Simulation summary

When SrF2 (Fm-3m) is measured, the volume is 16.26 Å³/atom (diffraction). When cubic SrF2 is calculated with PBE+D2, the atomic volume is 16.2 Å³/atom.
When Co1 Hf1 Ni1 Si2 (F222, no. 22) (F222 order) is calculated with PBE, the atomic volume is 13.5 Å³/atom.
We ran r²SCAN on SnGeO4 (Cmmm) (-1.5% uniaxial strain along [010]) and found that its atomic volume is 10.6 Å³/atom.
When Ti2AlC MAX phase is calculated with MS2, the atomic volume is 13.8 Å³/atom.
When ZrNiGe2Si2 (C2) is calculated with r²SCAN, the atomic volume is 15.8 Å³/atom.
When Hf1 Li2 O6 W1 (R3, no. 146) (-1.5% uniaxial strain along [0001]) is calculated with PBE, the atomic volume is 10.8 Å³/atom.
We ran r²SCAN on InGa2AlP4 (R3m) and found that its atomic volume is 21.7 Å³/atom.
Experiment gives Ge1 N2 Zn1 (Pna21) at ambient pressure a volume of 11.40 Å³/atom (diffraction). We ran PBEsol on Ge1 N2 Zn1 (Ima2, no. 46) (at 10 GPa) and found that its atomic volume is 11.6 Å³/atom.
We ran rev-vdW-DF2 on Nb1 Re1 S2 Te2 (Pmn2_1, no. 31) (+2.4% biaxial strain in the (001) plane) and found that its atomic volume is 22.6 Å³/atom.
When Ca1 Se6 Sn1 Zr2 (P4/mmm, no. 123) is calculated with PBE, the atomic volume is 28.4 Å³/atom.
We ran r²SCAN on Al2ScInN4 (P2/m) and found that its atomic volume is 10.1 Å³/atom.
In the lab, unstrained Ta2C (P-3m1) shows a volume of 13.77 Å³/atom (293 K, diffraction). We ran SevenNet-0 (machine-learned potential) on anti-CdI2-type Ta2C (-1% biaxial strain in the (0001) plane) and found that its atomic volume is 13.9 Å³/atom.
When CdSnO3 (R32) is calculated with PBE, the atomic volume is 13.3 Å³/atom.
In experiments on Al (Fm-3m), the volume is 16.60 Å³/atom (diffraction). When Al is calculated with PBEsol, the atomic volume is 16.2 Å³/atom.
We ran PBE on Sc2 Se1 Sn2 Te4 (Cm, no. 8) and found that its atomic volume is 31.2 Å³/atom.
When Al1 Ga1 N2 (P3m1, no. 156) is calculated with LDA, the atomic volume is 10.7 Å³/atom.
We ran PBE on TiVGeSi3 (C2) (+0.8% uniaxial strain along [001]) and found that its atomic volume is 14.0 Å³/atom.
When As1 Cl1 O4 Y4 (P2/m, no. 10) (-1% uniaxial strain along [010]) is calculated with r²SCAN, the atomic volume is 17.1 Å³/atom.
We ran GFN1-xTB (tight binding) on Al4 As3 Sb1 (P3m1, no. 156) and found that its atomic volume is 22.5 Å³/atom.
When CsW2C6 (Fd-3m) is calculated with PBE, the atomic volume is 21.2 Å³/atom.
When Al6 Co1 Ni2 (P-3m1, no. 164) is calculated with SevenNet-0 (machine-learned potential), the atomic volume is 14.9 Å³/atom.
When Nb1 S4 Sb1 (I-4, no. 82) is calculated with PBE+D3(BJ), the atomic volume is 27.1 Å³/atom.
In experiments on Cl1 H1 (Cmc21) at ambient pressure, the volume is 19.77 Å³/atom (diffraction). We ran r²SCAN+D3(BJ) on Cl1 H1 (I4mm, no. 107) (at 3 GPa) and found that its atomic volume is 15.3 Å³/atom.
Measurements on unstrained Nb (Im-3m) find a volume of 18.07 Å³/atom (diffraction). When Nb (Im-3m) (+1% biaxial strain in the (001) plane) is calculated with SevenNet-l3i5 (machine-learned potential), the atomic volume is 18.4 Å³/atom.
We ran PET-OMat-S (machine-learned potential) on Cu1 Li1 Sb6 Zr4 (I-42m, no. 121) and found that its atomic volume is 22.6 Å³/atom.
As measured, Pt1 Sn4 (Ccce) has a volume of 23.39 Å³/atom (diffraction). When Pt1 Sn4 (Ccce, no. 68) is calculated with rev-vdW-DF2, the atomic volume is 24.2 Å³/atom.
When unstrained Ag1 Cr1 S2 (R3m) is measured, the volume is 18.11 Å³/atom (diffraction). We ran PBE+U on Ag1 Cr1 S2 (R3m, no. 160) (-2% biaxial strain in the (0001) plane) and found that its atomic volume is 18.5 Å³/atom.
When As2 Ga1 La1 (P3m1, no. 156) (at 4 GPa) is calculated with PBE, the atomic volume is 29.0 Å³/atom.
When N3 Nb1 Ti2 (Immm, no. 71) is calculated with PBEsol, the atomic volume is 9.7 Å³/atom.
We ran Tersoff (force field) on Ge1 Si3 (R3m, no. 160) (+2.4% uniaxial strain along [0001]) and found that its atomic volume is 20.9 Å³/atom.
We ran PBE on N7 Sc4 Y3 (C2/m, no. 12) (-3.6% biaxial strain in the (001) plane) and found that its atomic volume is 12.3 Å³/atom.
When Hf1 Pt7 Si8 (Pm, no. 6) is calculated with MACE-MPA-0 (machine-learned potential), the atomic volume is 15.7 Å³/atom.